First-principles data

Formula & Space group & Case & Method & Remark & Result & lab value \\
\hline
LaMgGa & P63/mmc & - & HISS & - & theoretical bandgap 0.0 eV & - \\
YAu4In & Cmmm & lattice parameters set to YZn4In values & PBEsol & - & density of states N(E) averaged over approximately EF ± 0.2 eV 0.486 states/eV per atom & - \\
Pd2Ni & Pnma & spins ferromagnetic & r²SCAN-L & doubtful & net magnetization 0.5 μB/atom & - \\
YCo & P6_3/mmc & lattice parameters set to YRu values & HSE06 & - & density of states N(E) averaged over approximately EF ± 0.2 eV 0.545 states/eV per atom; spin polarization near EF -16.01 %; maximum local spin moment 1.750 μ_B & - \\
Mg3Al2SiO8 & Cm & biaxial ε∥ = +0.5%, (010) plane & r2SCAN & - & cell volume per atom 10 A^3/atom & - \\
PbP2O6 & P-31m & at 7.5 GPa & MACE-MPA-0 (machine-learned potential) & - & cell volume per atom 11 A^3/atom & PbP2O6 (P21/c) at ambient pressure: volume 13.91 Å³/atom (diffraction) \\
BaSb2Nb2O9 & I4/mmm & - & rev-vdW-DF2 & - & onset of the high-absorption region (α ≥ 10/μm) 2.981 eV; reflectivity R(λ = 589 nm) 25.11 %; refractive index n (λ = 589 nm) 3.008; 589 nm extinction coefficient 0.044; refractive index n (λ = 193 nm) 1.613; 193 nm extinction coefficient 1.598 & - \\
CaAl2SnO6 & P-3m1 & - & rev-vdW-DF2 & - & harmonic average of the effective mass of holes over crystal directions 1.026 m0; isotropic shear modulus μ (Hill approximation) 58.36 GPa; Hill-averaged Young's modulus 156.1 GPa; c11 212.5 GPa; c12 102.1 GPa & - \\
Fe3Ir & P4/mmm & - & PBEsol+SOC & - & density of states N(E) averaged over approximately EF ± 0.2 eV 0.780 states/eV per atom; maximum local spin moment 2.665 μ_B; largest orbital moment magnitude on any atom 0.101 μ_B & - \\
Pb3ZrSn2O9 & Cm & - & PBEsol & doubtful & harmonic average of the effective mass of holes over crystal directions 0.984 m0 & - \\
tungsten(IV) oxydichloride (WOCl2) & C2/m & - & rev-vdW-DF2 & - & cell volume per atom 19 A^3/atom & - \\
2H-aluminium phosphide & - & biaxial ε∥ = -1.5%, (0001) plane & PBEsol & - & theoretical bandgap 1.8 eV & unstrained AlP (cubic, F-43m): band gap 2.42 eV \\